Computed values

Q: What does DD-r2SCANH give for a neutral As interstitial in SrSbAsO6 in P312 (27-atom cell)?
A: The calculated maximum gap around the Fermi energy is 3.117 eV, the calculated energy gap between occupied and unoccupied states is 3.117 eV, the total spin moment per cell is 1 μ_B and the highest spin magnetic moment among all atomic sites is 0.157 μ_B.

Q: What does DD-RSH-CAM give for a chromium dopant on a tin site in distrontium stannate in P4_2/ncm (1-in-4 replacement) (remark: doubtful)?
A: The calculated maximum gap around the Fermi energy is 4.843 eV.
Experiment gives undoped Sr2SnO4 (Cmce) an optical gap of 4.6 eV (roughly, at an unstated temperature, by optical absorption).